DFT results

As measured, unstrained AgSnF6 (P-1) has a volume of 14.73 Å³/atom (diffraction). Calculations on AgSnF<sub>6</sub> [P-1] ((001) biaxial strain, ε = -1.5%) with DFT-PBEsol yield a volume per atom of 14 Å³/atom.
With DFT-PBEsol, we obtain for Cd<sub>2</sub>ZnS<sub>2</sub>Se [Imm2] ([010] axis strained uniaxially by -2.4%) a length of lattice vector a of 4.069 Å, a b-axis length of 11.87 Å, a lattice constant c of 5.890 Å, a density of 5.061 g cm⁻³, a mean NN distance of 2.403 Å and a shortest Zn–X distance (X in the first shell) of 2.308 Å.